DFT results

When ZrPdCuIn (P4<sub>2</sub>/mmc) is calculated with DFT (LDA), the average DOS within approximately ±0.4 eV of the Fermi level is 0.441 states/eV per atom.
We ran DFT (LDA) on ZrTaV<sub>2</sub>GeSi (P4mm) (superlattice with 1/1 periodicity) (remark: doubtful: it includes the strain energy of another functional's geometry) and found that its ΔH<sub>f</sub> is -0.62 eV per atom.
When 1T-CrTe<sub>2</sub> is calculated with DFT (LDA), the magnetic moment is 0.78 Bohr magnetons per atom. In experiments on it, the saturation moment per atom is 0.5667 μB.
When B8 AlP is calculated with PET-MAD-S 1.6 (machine-learned potential), the c<sub>44</sub> is 27.16 GPa, the ν (Hill average) is 0.313, the polycrystalline longitudinal sound velocity is 7.249 km s⁻¹, the S-wave velocity of the polycrystalline material is 3.783 km s⁻¹ and the θ<sub>D</sub> from the mean sound velocity is 499.8 K. In the lab, AlP (F-43m) shows a Debye temperature of 687 K (300 K).
We ran SevenNet-l3i5 (machine-learned potential) on HfMn<sub>2</sub>Co<sub>2</sub>Zn (P-4m2) (superlattice with 2/2 periodicity) and found that its bulk modulus K is 136 GPa.
When Cr<sub>2</sub>Co<sub>2</sub>SiGe (P-6m2) (superlattice with 1/1 periodicity) is calculated with DFT (LDA), the magnetic moment is 0.42 Bohr magnetons per atom.
When Sc<sub>2</sub>BiSb (P3m1) (superlattice with 2/2 periodicity) is calculated with DFT-PBEsol, the average DOS within approximately ±0.4 eV of the Fermi level is 0.280 states/eV per atom.
When LaRh<sub>2</sub>Si<sub>2</sub>O (I4/mmm) is calculated with SevenNet-l3i5 (machine-learned potential), the ΔH<sub>f</sub> is -1.28 eV per atom.